Computed values

TlVF8 (Amm2); PET-MAD-S 1.6 (machine-learned potential) (remark: without LO-TO splitting); highest Γ-point phonon frequency: 768 cm⁻¹
HfZr2S4Se2 (P-3m1); HSE06+D3(BJ); calculated smallest valence-to-conduction band gap at the same k-point: 2.040 eV; 50th-percentile optical transition energy: 4.836 eV
Cs2Pt4SeS5 (Cm); r2SCAN meta-GGA; calculated smallest valence-to-conduction band gap at the same k-point: 1.410 eV
Cd3BeS2Te2 (Pmm2); DFT (PBEsol); bulk elastic modulus: 55 GPa
Ti2RuNiBi2 (I-42d); LC-ωPBE; calculated smallest valence-to-conduction band gap at the same k-point: 4.550 eV; Voigt–Reuss–Hill shear modulus: 70.22 GPa; polycrystalline Young's modulus (Hill): 184.8 GPa; single-crystal elastic constant C11: 275.2 GPa; single-crystal elastic constant C12: 113.5 GPa; single-crystal elastic constant C13: 114.3 GPa
Ru5Mo3 (P4/mmm); HSEsol; calculated E_gap: 0.00 eV
Mo2V2STe7 (P3m1), +1% axial strain in the [0001] direction; PBEsol+DMFT; max. long-lived d moment (PM state): 0.742 μB; largest unscreened (instantaneous) d-shell local moment: 2.003 μB; effective mass enhancement: 1.643
Al2MoC2 (P-6m2); HSE06 hybrid DFT (remark: doubtful: it includes the strain energy of another functional's geometry); formation energy: 0.19 eV/atom
NaFeBi2O6 (R3); DFT (PBEsol); magnetic moment: 0.49 μ_B/atom
CdMg2S2Se (R3m); r2SCAN meta-GGA; θ_D from the mean sound velocity: 268.3 K
LaNiO4 (P-1); DFT (PBEsol); calculated E_gap: 0.00 eV
TaCo4Al5 (P4/mmm); DFT (PBEsol); bulk elastic modulus: 186 GPa
CoPd4Ni8 (C2/m); MACE-MPA-0 (machine-learned potential); formation energy: 0.04 eV/atom
TiMo15 (Pm-3m); PET-OMAD-S (machine-learned potential); longitudinal acoustic velocity (polycrystalline average): 6.029 km/s; polycrystalline transverse sound velocity: 2.972 km/s; θ_D from the mean sound velocity: 400.1 K
C5H6N4S (P2_1); rVV10; direction-averaged hole mass m_h (harmonic mean): 3.819 m_e
orthorhombic MnCoSi, +1% axial strain in the [010] direction; DFT (PBEsol); magnetic moment: 1.09 μ_B/atom
Sb3S4 (R-3m); rVV10; volume per atom: 25.5 Å³/atom
SnVMoS6 (P3m1); TASK; magnetic moment: 0.12 μ_B/atom
Ag5Au2 (I4/mmm); r2SCAN meta-GGA; lattice parameter a: 2.882 Å; c: 29.23 Å; mass per unit volume: 12.77 g/cm^3; nearest-neighbor distance averaged over all atoms: 2.882 Å; d_min(Au–first shell): 2.882 Å; longest Au–X distance (X = first-shell neighbor): 2.955 Å
Zr2CoGe2 (C2/m), at 15 GPa; DFT (PBEsol); N(E) within ~0.2 eV of E_F: 0.544 states/eV per atom
TaNbPd6 (P-6m2), (11-20) biaxial strain, ε = -1%; DFT (PBEsol); volume per atom: 14.8 Å³/atom
V2PdAuNi8 (P-4m2); vdW-DF-cx; N(E) within ~0.4 eV of E_F: 1.015 states/eV per atom
bromine (Br) (Cmce), at 1 GPa; r²SCAN+D3(BJ); volume per atom: 29.2 Å³/atom; vs observed: Br (Cmce) at ambient pressure: volume 32.25 Å³/atom (80 K, diffraction)
In3Al5PAs7 (Pm); DFT-LDA; direction-averaged hole mass m_h (harmonic mean): 0.157 m_e
6R-tantalum diselenide, -1% axial strain in the [11-20] direction; HSE06+D3(BJ); N(E) within ~0.2 eV of E_F: 0.440 states/eV per atom; strain-induced change in total energy: 1.122 meV/atom; applied uniaxial stress (σ > 0 for tension): -1.681 GPa
SmAlH6 (R-3m); PET-OMat-S (machine-learned potential); bulk elastic modulus: 72 GPa
HgIn7 (Fm-3m); r2SCAN meta-GGA; volume per atom: 26.0 Å³/atom
Ca2Cu3AlSn4 (P-4m2), in the unit cell of Ca2Cu3AlGe4; optB88-vdW; N(E) within ~0.2 eV of E_F: 0.190 states/eV per atom
Ta3Ni (Pm-3n), in the unit cell of Ta3Ru; LDA (VWN); maximum site-projected spin moment: 0.000 μB
rhombohedral indium(III) oxide, under +2.25% shear between [1-100] and [11-20]; DFT (PBEsol) (remark: doubtful); direction-averaged hole mass m_h (harmonic mean): 1.579 m_e
LaZn2GaAl (Imm2), at 4 GPa; DFT (PBEsol); N(E) within ~0.2 eV of E_F: 0.283 states/eV per atom
ZnTl3AsSe4 (P1), (001) biaxial strain, ε = -0.5%; HSE06 hybrid DFT; lattice parameter a: 5.941 Å; cell parameter along the b axis: 7.217 Å; c: 7.334 Å; mass per unit volume: 6.758 g/cm^3; nearest-neighbor distance averaged over all atoms: 2.558 Å; d_min(Tl–first shell): 2.644 Å